## Pr2O2S (P-3m1)
the Hubbard-I limit (on PBEsol, with multiplets scaled to measurement) results
f ion's valence in the Hubbard-I limit: 3
energy to bring an electron from the filled bands into the f shell, in the Hubbard-I limit: 5.3 eV

## Nd$_{2}$O$_{6}$S (C2/c, monoclinic)
the Hubbard-I limit (on PBEsol, with multiplets scaled to measurement) results
f ion's valence in the Hubbard-I limit: 3
energy to bring an electron from the filled bands into the f shell, in the Hubbard-I limit: 5.6 eV

## TmGa2Te3 (Immm)
the Hubbard-I limit (on PBEsol, with multiplets scaled to measurement) results
f ion's valence in the Hubbard-I limit: 3
energy to bring an electron from the filled bands into the f shell, in the Hubbard-I limit: 1.5 eV

## HfPr$_{2}$As$_{2}$F$_{4}$ (P$\bar{3}$m1, trigonal)
the Hubbard-I limit (on PBEsol, with multiplets scaled to measurement) results
f ion's valence in the Hubbard-I limit: 3
energy to bring an electron from the filled bands into the f shell, in the Hubbard-I limit: 4.3 eV

## CaTm5MgS8 (Immm)
the Hubbard-I limit (on PBEsol, with multiplets scaled to measurement) results
f ion's valence in the Hubbard-I limit: 3
energy to bring an electron from the filled bands into the f shell, in the Hubbard-I limit: 0.7 eV

## NdTe (neodymium monotelluride) (Fm$\bar{3}$m, cubic)
the Hubbard-I limit (on PBEsol, with multiplets scaled to measurement) results
f ion's valence in the Hubbard-I limit: 3
energy to bring an electron from the filled bands into the f shell, in the Hubbard-I limit: 1.0 eV